{"formula": "(001) tetragonal gamma-lithium aluminate surface", "case": "9.4 Å film", "xc": "PBE+D3(BJ)", "electron affinity (EA) [eV]": 2.5}
{"formula": "cadmium chloride (CdCl₂)", "sg": "No. 166", "case": "two-dimensional crystal, 1 layer", "xc": "r2SCAN meta-GGA", "electron affinity (EA) [eV]": 3.8}
{"formula": "GeSb2Se2Te2", "sg": "R3m", "case": "sheet, 2 layers", "xc": "rev-vdW-DF2", "remark": "doubtful", "electron affinity (EA) [eV]": 4.9}
{"formula": "W2MoS3Se3", "sg": "Cm", "case": "sheet, 1 layer", "xc": "GGA-PBE", "remark": "doubtful", "electron affinity (EA) [eV]": 3.6}
{"formula": "(112̄0) AgCuClBr surface", "sg": "No. 156", "case": "7.9 Å film", "xc": "GGA-PBEsol", "electron affinity (EA) [eV]": 4.4}
{"formula": "Pb4S2SeTe", "sg": "R3m", "case": "(11-20) surface, 4.4 Å film", "xc": "r2SCAN0", "electron affinity (EA) [eV]": 2.7}
{"formula": "(111) cubic cadmium fluoride surface", "case": "12.7 Å film", "xc": "GGA-PBEsol", "electron affinity (EA) [eV]": 5.4, "expt.": "CdF2 (fluorite, Fm-3m): electron affinity = 4 eV (single crystal, photoemission yield)"}
{"formula": "(010) In₂AlP₃ surface", "sg": "No. 9", "case": "3.5 Å film", "xc": "r2SCAN+D3(BJ)", "electron affinity (EA) [eV]": 3.2}
{"formula": "(112̄0) ferroelectric lithium tantalate surface", "case": "5.1 Å film", "xc": "GGA-PBE", "electron affinity (EA) [eV]": 2.5}
{"formula": "(112̄0) Ga₂Al₃As₄Sb surface", "sg": "No. 160", "case": "4.1 Å film", "xc": "PBE+D3(BJ)", "electron affinity (EA) [eV]": 3.6}
{"formula": "(001) barite-type KO₄Cl surface", "case": "7.3 Å film", "xc": "GGA-PBE", "electron affinity (EA) [eV]": 1.4}
{"formula": "orthorhombic GeS", "sg": "Pnma", "case": "sheet, 1 layer", "xc": "vdW-DF-cx", "electron affinity (EA) [eV]": 3.4, "expt.": "GeS (Pnma): electron affinity = 4.11 eV (photoemission ionisation energy minus band gap)"}
{"formula": "W3S4Se2", "case": "sheet", "xc": "GGA-PBE", "remark": "doubtful", "electron affinity (EA) [eV]": 4.0}
{"formula": "(112̄0) ordered Mg₀.₅Cd₀.₅Te surface", "sg": "No. 156", "case": "9.2 Å film", "xc": "PBE0@PBE", "electron affinity (EA) [eV]": 3.0}
{"formula": "MgZnO2", "sg": "P3m1", "case": "(11-20) surface, 8.2 Å film", "xc": "PBE+D3", "electron affinity (EA) [eV]": 3.6}
{"formula": "InGaAs2", "sg": "R3m", "case": "(11-20) surface, 10.6 Å film", "xc": "GGA-PBE", "electron affinity (EA) [eV]": 4.2}
{"formula": "(001) B1 aluminum nitride surface", "case": "6.1 Å film", "xc": "PBEsol+D3", "electron affinity (EA) [eV]": 1.6, "expt.": "AlN (phase not stated): electron affinity = 1.9 eV (clean surface, approximate)"}
{"formula": "Ga2AlAs3", "sg": "P3m1", "case": "(11-20) surface, 8.1 Å film", "xc": "PBE+D3(BJ)", "electron affinity (EA) [eV]": 4.0}
{"formula": "(010) TiSiN₂O surface", "sg": "No. 9", "case": "11.6 Å film", "xc": "r2SCAN meta-GGA", "electron affinity (EA) [eV]": 3.2}
{"formula": "ordered InSe₀.₅S₀.₅", "sg": "No. 160", "case": "two-dimensional crystal, 4 layers", "xc": "PBE0@PBE", "remark": "doubtful", "electron affinity (EA) [eV]": 4.7}
{"formula": "antimony telluride (Sb₂Te₃)", "case": "neutral Te vacancy (3-fold site) in a sheet, under -2% of biaxial strain in its plane, 45-atom cell", "xc": "PW91", "electron affinity (EA) [eV]": 4.1}
{"formula": "(0001) hexagonal lanthanum oxide surface", "sg": "No. 164", "case": "18.1 Å film", "xc": "DFT-LDA", "electron affinity (EA) [eV]": 1.9, "expt.": "La2O3 (P-3m1): electron affinity = 1.9 eV"}
{"formula": "(112̄0) PbSnSTe surface", "sg": "No. 160", "case": "8.8 Å film", "xc": "GGA-PBE", "electron affinity (EA) [eV]": 3.6}
{"formula": "(112̄0) Hg₃SeTe₂ surface", "sg": "No. 156", "case": "6.8 Å film", "xc": "GGA-PBE", "electron affinity (EA) [eV]": 4.1}
{"formula": "Li2TaSbO6", "sg": "R-3", "case": "(11-20) surface, 5.2 Å film", "xc": "GGA-PBE", "electron affinity (EA) [eV]": 4.1}
{"formula": "(112̄0) wurtzite aluminum antimonide surface", "case": "8.7 Å film", "xc": "HSE06@PBE", "electron affinity (EA) [eV]": 3.5, "expt.": "AlSb (zincblende, F-43m): electron affinity = 3.64 eV (300 K)"}
{"formula": "2H-tin disulfide", "case": "two-dimensional crystal, 2 layers", "xc": "r2SCAN meta-GGA", "electron affinity (EA) [eV]": 5.2, "expt.": "SnS2 (P-3m1): electron affinity = 4.24 eV"}
{"formula": "BeF2", "sg": "P6222", "case": "(10-11) surface, 10.0 Å film", "xc": "PBE+D3(BJ)", "electron affinity (EA) [eV]": 2.5}
{"formula": "ZrSnN₂Cl₂", "sg": "No. 12", "case": "two-dimensional crystal, 2 layers", "xc": "HSE06@PBE", "electron affinity (EA) [eV]": 5.3}
{"formula": "(111) fluorite calcium fluoride surface", "case": "6.2 Å film", "xc": "GGA-PBEsol", "electron affinity (EA) [eV]": 1.4}
{"formula": "3R-molybdenum ditelluride", "case": "two-dimensional crystal, 1 layer", "xc": "HSE06@PBE", "electron affinity (EA) [eV]": 3.3, "expt.": "MoTe2 (P63/mmc): electron affinity = 4.14 eV (film, 5.6 nm, UPS valence edge combined with the Tauc gap)"}
{"formula": "gallium telluride (GaTe)", "sg": "No. 160", "case": "two-dimensional crystal, 4 layers", "xc": "PBE+D3(BJ)", "remark": "doubtful", "electron affinity (EA) [eV]": 4.2}